Formula & Space group & System & Theory & Remark & Result & experimental value \\
\hline
ilmenite-type ZnSnO$_{3}$ & - & - & r2SCAN+rVV10 & - & volume 11.3 Å³ per atom & - \\
Mg2CdSeS2 & Cmc21 & - & G0W0 with spin-orbit coupling & - & theoretical band-gap energy 4.07 eV & - \\
Hf2Ti3C4 & C2/m & (001) surface, slab: large & DFT (r2SCAN) & - & r²SCAN ΔE$_{ads}$(F) -3.376 eV & - \\
Pd48AsP15 & Cm & - & DFT (r2SCAN) & - & heat of formation -0.50 eV atom⁻¹ & - \\
CdAl$_{4}$As$_{4}$Se & I$\bar{4}$ & - & HSE06+D3 & - & heat of formation -0.52 eV atom⁻¹ & - \\
RbMg(CO3)F & P-62m & - & DFT (r2SCAN) & - & magnetization M 0.00 μB/atom & - \\
Sr$_{2}$CuGeSi$_{2}$ & Fmmm & (012) surface plane & DFT (r2SCAN) & - & E$_{surf}$ 0.92 J/m^2 & - \\
Fe$_{5}$Co$_{4}$Ge & C2/m & (201) surface plane & DFT (r2SCAN) & - & E$_{vac}$ − E$_{F}$ 4.28 eV & - \\
antiperovskite Sc$_{3}$InN & - & (100) surface plane & DFT (r2SCAN) & on the Sc2N side of (100), with the saddle 0.07 eV below the gas & r²SCAN barrier height E$_{b}$ for dissociative chemisorption of gaseous H$_{2}$ 0 eV & - \\
monoclinic FeAsO$_{4}$ & P2$_{1}$/c & - & hybrid DFT (HSE06) & - & theoretical band-gap energy 4.17 eV & - \\
CaCoGeO$_{4}$ & Pnma & - & r2SCAN+U & the magnetic order is undecided & magnetization M 0.43 μB/atom & - \\
monoclinic CeTaO$_{4}$ & P2$_{1}$/c & - & DFT (r2SCAN) & - & bulk modulus B 144 GPa & - \\
TmAgTe2 & P-3m1 & neutral Te vacancy & r2SCAN+rVV10 & 4f moments left out & vacancy-induced change in total magnetic moment 0.00 Bohr magnetons & - \\
weberite-type Ag$_{2}$ZnAlF$_{7}$ & - & - & r2SCAN+rVV10 & - & density 5.36 g/cc; energy relative to competing phases 2 meV/atom; cohesion energy 4.19 eV atom⁻¹ & - \\
MnTiSe$_{4}$ & P2/m & - & r2SCAN+U+rVV10 & - & bulk modulus B 36 GPa & - \\
Zn$_{3}$P$_{2}$S$_{8}$ & P$\bar{4}$n2 & - & hybrid DFT (HSE06) & - & theoretical lowest direct bandgap 3.40 eV & band gap 3.12 eV (optical) \\
Hf3ZnN & Cmcm & - & DFT (r2SCAN) & - & bulk modulus B 162 GPa & - \\
CaHf$_{3}$N$_{4}$ & P6$_{3}$/mmc & - & DFT (PBEsol) & - & heat of formation -1.80 eV atom⁻¹ & - \\
BaPd$_{4}$P$_{2}$ & Cmmm & - & DFT (r2SCAN) & - & volume 19.2 Å³ per atom & - \\
Sr$_{15}$Ta$_{15}$BO$_{45}$ & C2/m & non-spin-polarized & DFT (r2SCAN) & - & volume 12.8 Å³ per atom & - \\
luzonite Ga$_{0.75}$Al$_{0.25}$As & P$\bar{4}$3m & - & DFT (r2SCAN) & - & magnetization M 0.00 μB/atom & - \\
hexagonal antiperovskite Ba$_{3}$SbN & P6$_{3}$/mmc & Sb-site vacancy (VSb) & a hydrogen-like model (on r2SCAN+rVV10's band mass) & a hydrogen-like estimate & depth of the defect donor level from the conduction band edge (HSE06 hybrid functional) 0.01 eV & - \\
Pb1 Tb4 Te3 & No. 221 & - & r2SCAN+rVV10 & - & heat of formation -1.43 eV atom⁻¹ & - \\
Ce$_{2}$Ni$_{3}$Ru$_{3}$B$_{4}$ & P2/m & - & DFT (r2SCAN) & - & heat of formation -0.55 eV atom⁻¹ & - \\
KCuZnTe$_{2}$ & I$\bar{4}$m2 & - & hybrid DFT (HSE06) & - & theoretical band-gap energy 1.87 eV & - \\
InGeTe$_{2}$ & R$\bar{3}$m & (10$\bar{1}$1) surface plane & DFT (r2SCAN) & - & E$_{surf}$ 0.24 J/m^2 & - \\
β-WB & - & (111) surface plane & PET-MAD, on structures that it relaxed and DFT didn't & on (111), O next to W, H to B and W & H$_{2}$O dissociation barrier starting from the gas-phase molecule, with energies and relaxed structures from a machine-learned interatomic potential 0.21 eV; dissociation barrier of adsorbed H$_{2}$O (MLIP, on MLIP-relaxed structures) 0.97 eV; E$_{TS}$ for H$_{2}$O dissociation (relaxed and evaluated with an ML potential) 0.21 eV; MLIP energy of adjacent coadsorbed H$_{2}$O fragments (MLIP-relaxed structures) -0.55 eV & - \\
MgInF$_{5}$ & C2/c & - & a learned potential, on slabs that it relaxed and DFT didn't & - & area-weighted surface energy of the Wulff shape (MLIP-relaxed slabs, no DFT relaxation) 0.60 J/m^2; area fraction of the dominant facet family in the Wulff shape (MLIP-relaxed slabs, no DFT relaxation) 46 %; equilibrium crystal shape (ECS) flatness (slabs relaxed by ML potential, not DFT) 1.06; equilibrium morphology elongation (slabs optimised with an ML potential, not with DFT) 1.619; ECS sphericity from MLFF-relaxed slabs without DFT relaxation 0.88 & - \\
Bi$_{3}$SnS$_{6}$ & Cmc2$_{1}$ & (131) surface plane & PET-MAD & - & E$_{ads}$(H$_{2}$, molecular) (MLIP energies and geometries) -0.07 eV & - \\
Ti5FeSb2 & I4/mcm & - & DFT (r2SCAN) & - & volume 17.4 Å³ per atom & volume 17.76 Å³/atom (diffraction) \\
2H-TaSe$_{2}$ & P6$_{3}$/mmc & - & optB88-vdW & - & magnetization M 0.00 μB/atom & - \\
Fe$_{13}$Ga$_{3}$ & Pm$\bar{3}$m & (100) surface plane, slab: large & RPBE & - & DFT (RPBE) adsorption energy for H* -0.31 eV; DFT (RPBE) adsorption energy for S* -2.48 eV; ΔE_H* − ΔE_S* (RPBE) 2.17 eV & - \\